We ran DFT-r2SCAN on ScAlPAs (Cc) and found that its theoretical Eg (direct) is 1.791 eV. We ran DFT (LDA) on the Nb-Co-Mo compound NbCoMo₄ (Cmm2) (+0.8% isotropic strain within the (001) plane) and found that its density of electronic states g(E) within roughly 0.2 eV on either side of the Fermi level is 0.779 states/eV per atom. When the Hf-Zr-Cu compound Hf₂ZrCu (P4/mmm) is calculated with DFT-HSE06 (remark: doubtful: it includes the strain energy of another functional's geometry), the heat of formation is -0.04 eV atom⁻¹. When Al₄P₂AsSb (Amm2) (+1.5% isotropic strain within the (001) plane) is calculated with DFT-PBEsol, the E(ε) − E(0) is 3.311 meV/atom and the half-trace of the in-plane stress tensor (compression negative) is 1.533 GPa. When MgZrFe4 (F-43m) is calculated with DFT-r2SCAN, the lattice parameter a is 7.015 Å, the density is 6.520 g cm⁻³ and the mean distance to the closest neighbouring atom is 2.612 Å. We ran DFT-PBEsol on AuGeTe₄ (C2/m) (-1.2% isotropic strain within the (010) plane) (remark: without LO-TO splitting) and found that its highest phonon wavenumber at q = 0 (without LO–TO splitting) is 157 cm^-1. When Na2HfO3 (C2/c) is calculated with DFT-PBEsol, the bulk modulus B is 65 GPa. When MgSO₄ (magnesium sulphate) (I4̄) (uniaxially strained by +0.5% along [001]) is calculated with DFT-r2SCAN, the lowest zone-centre optic mode frequency (negative when imaginary) is 89.22 cm^-1. We ran DFT-HSE06 on rhombohedral lanthanum orthoferrite and found that its largest local magnetic moment (spin contribution) is 4.250 Bohr magnetons. Experimentally, LaFeO3 (orthorhombic perovskite, Pnma) has an ordered moment of 4.6 μB (for Fe). When calcium aluminum tantalum oxide (Ca₂AlTaO₆) (Fm3̄m) is calculated with DFT-r2SCAN, the density is 5.657 g cm⁻³, the mean distance to the closest neighbouring atom is 2.050 Å, the lattice parameter a is 7.669 Å and the mean separation ⟨d⟩ between calcium and its 12 closest neighbors is 2.712 Å. When Ga4Al2N4SbP (Cm) is calculated with DFT-PBEsol, the mean atomic volume is 14.5 A^3/atom. We ran PET-OMat-S (machine-learned potential) on aluminum gallium phosphide (Al₂GaP₃) (P3m1) and found that its mean atomic volume is 20.9 A^3/atom. When lead tin mercury telluride (Pb₂Sn₂HgTe₅) (Cm) is calculated with DFT-r2SCAN, the directional harmonic mean hole mass ⟨1/mh*⟩⁻¹ is 0.183 m_e. When Rb2ScGaBr6 (R-3) is calculated with DFT (LDA), the mean atomic volume is 31.0 A^3/atom. We ran MACE-MPA-0 (machine-learned potential) on Mn₃ZnS₂Te₂ (Pm) ([001]–[010] shear strain: +3.6%) and found that its frequency of the highest optical mode at Γ in the computed cell is 279.0 cm^-1. When HgMn₃STe₃ (Amm2) (same cell size and shape as HgZn₃STe₃) is calculated with DFT-r2SCAN, the magnetic moment per atom is 1.87 μB/atom. We ran HISS+SOC on potassium thallium indium bromide (K₂TlInBr₄) (P2/m) and found that its theoretical energy band gap is 3.70 eV. When radium strontium selenide (RaSr₂Se₃) (P3̄m1) (-1% isotropic strain within the (112̄0) plane) is calculated with PET-MAD-S 1.6 (machine-learned potential), the mean atomic volume is 33.3 A^3/atom. We ran DFT-HSE06 on the Fe-Al-Ga compound Fe₂Al₃Ga (C2) and found that its theoretical Eg (direct) is 1.124 eV. When lead tin bromide (Pb₂SnBr₆) (R3̄m) (at 1 GPa) is calculated with rVV10, the theoretical Eg (direct) is 1.945 eV. We ran v2-sregTM on the Nb-Cu compound Nb₃Cu (Cmmm) (same cell size and shape as Nb₃Pd) and found that its density of electronic states g(E) within roughly 0.2 eV on either side of the Fermi level is 0.877 states/eV per atom and its average electron speed at the Fermi level is 4.071 10⁵ m/s. We ran DFT-PBEsol on InSbS₄ (C2/m) and found that its heat of formation is -0.30 eV atom⁻¹. We ran r²SCAN+D3(BJ) on zinc lanthanum vanadium oxide (ZnLa₂VO₆) (R3̄) and found that its largest local magnetic moment (spin contribution) is 0.829 Bohr magnetons. When MgZr4Zn (P4/mmm) is calculated with r²SCAN+SOC, the theoretical energy band gap is 0.00 eV.